DFT results

Within r2SCAN+rVV10, Sn₃Ge₂S₁₀ (P3̄m1) (-0.8% biaxial strain in the (0001) plane) is found to have a calculated VBM–CBM gap of 0.98 eV. MgZnO₂ (R3m) (-1% biaxial strain in the (0001) plane) was studied in GGA-PBEsol (remark: without LO-TO splitting), where its highest Γ-point phonon frequency equals 550 cm-1. Within LDA, NiAs-type CrTe (P63/mmc) (remark: without LO-TO splitting) is found to have a highest Γ-point phonon frequency of 224 cm-1. Within PET-MAD-S 1.6 (machine-learned potential), GaAl₆BN₈ (F4̄3m) is found to have a bulk modulus B0 of 209 GPa. Within r²SCAN, sodium hexafluoroarsenate(V) (NaAsF₆) (R3̄) is found to have a density of 3.352 g/cm³, an average nearest-neighbor distance of 1.810 Å, a unit-cell edge length a of 5.071 Å, a unit-cell parameter c of 14.14 Å and an average of the 6 shortest interatomic distances from the As site of 1.744 Å. In experiments on NaAsF6 (R-3), a = 5.336, c = 13.979 Å (powder XRD). Ba₂BiNbO₆ (C2/m) was studied in AM05 (remark: doubtful), where its hole effective mass (harmonic mean over directions) equals 0.391 m0. In2SbSe (P4/mmm) was studied in HSE06, where its average DOS within approximately ±0.2 eV of the Fermi level equals 0.295 states/eV per atom, its modulus of rigidity (Hill average) equals 28.26 GPa, its E_VRH equals 72.87 GPa, its elastic tensor component C11 equals 95.64 GPa, its elastic tensor component C12 equals 53.49 GPa and its elastic tensor component C13 equals 32.70 GPa. Within v2-sregTM, zirconium orthogermanate (ZrGeO₄) (I4₁/a) (+4.5% biaxial strain in the (001) plane, other dimensions held) is found to have a calculated VBM–CBM gap of 3.54 eV. Within rev-vdW-DF2, Ca₂Zn₃Se₃TeS (Cm) is found to have a calculated VBM–CBM gap of 1.03 eV. Within r2SCAN+SOC, L12 FePd₃ (at 5 GPa) is found to have an average DOS within approximately ±0.2 eV of the Fermi level of 0.636 states/eV per atom, a largest atomic spin magnetic moment of 3.481 μB and a largest absolute orbital contribution to an atom's magnetic moment of 0.059 μB. Experiment gives FePd3 (Pm-3m) at ambient pressure an ordered moment of 3 μB (for Fe, atomically ordered, neutron diffraction). Within OFR2, CaIrNiP₂ (I4̄m2) is found to have a volume of 15.0 Å^3/atom. YScIrNi (F4̄3m) was studied in SevenNet-l3i5 (machine-learned potential), where its modulus of rigidity (Hill average) equals 30.73 GPa, its E_VRH equals 85.43 GPa, its elastic tensor component C11 equals 171.9 GPa, its elastic tensor component C12 equals 108.4 GPa, its elastic tensor component C44 equals 30.07 GPa and its Poisson's ratio (Voigt–Reuss–Hill average) equals 0.390. Mg₄NbS₃O₂ (Cm) was studied in r²SCAN, where its mean interatomic distance between oxygen and its 6 nearest neighbouring atoms equals 2.346 Å and its mean interatomic distance between sulfur and its 6 nearest neighbouring atoms equals 2.539 Å. Within PET-OMAD-S (machine-learned potential), SrPdSb (P6₃/mmc) is found to have a volume of 26.6 Å^3/atom. rutile-type ruthenia (-1.5% biaxial strain in the (001) plane) was studied in GGA-PBEsol, where its volume equals 10.1 Å^3/atom. In experiments on unstrained RuO2 (P42/mnm), the volume is 10.45 Å³/atom (diffraction). Within CHGNet 0.3.0 (machine-learned potential), NbVB₈ (C2/m) is found to have a volume of 8.3 Å^3/atom. Within MACE-MPA-0+D3(BJ) (machine-learned potential), Hf2TiS6 (P-3m1) is found to have a volume of 20.7 Å^3/atom. Sb₃Al₂P₃As₂ (Imm2) was studied in MS2 (remark: doubtful: it includes the strain energy of another functional's geometry), where its formation energy per atom equals 0.02 eV atom⁻¹. Sc₂InAl₃N₆ (P3m1) was studied in GGA-PBEsol, where its static dielectric constant ε0 equals 31.4. Cs₂SeI₄ (I4/mmm) was studied in r²SCAN, where its lowest ω_opt(Γ) (< 0 if imaginary) equals 15.42 cm-1. dicobalt nitride (Co₂N) (Pnnm) was studied in revTPSS (remark: doubtful: it includes the strain energy of another functional's geometry), where its formation energy per atom equals 0.15 eV atom⁻¹. Within PET-OMat-S (machine-learned potential), Pt2B (P63/mmc) (+1.12% shear strain between [0001] and [11-20]) is found to have a lowest ω_opt(Γ) (< 0 if imaginary) of 19.53 cm-1. Within rSCAN, Sr₂ZrAlO₆ (Fm3̄m) is found to have an average DOS within approximately ±0.2 eV of the Fermi level of 0.457 states/eV per atom. Within rev-vdW-DF2, Pb₄S₃O₅ (P1) is found to have a calculated VBM–CBM gap of 0.00 eV.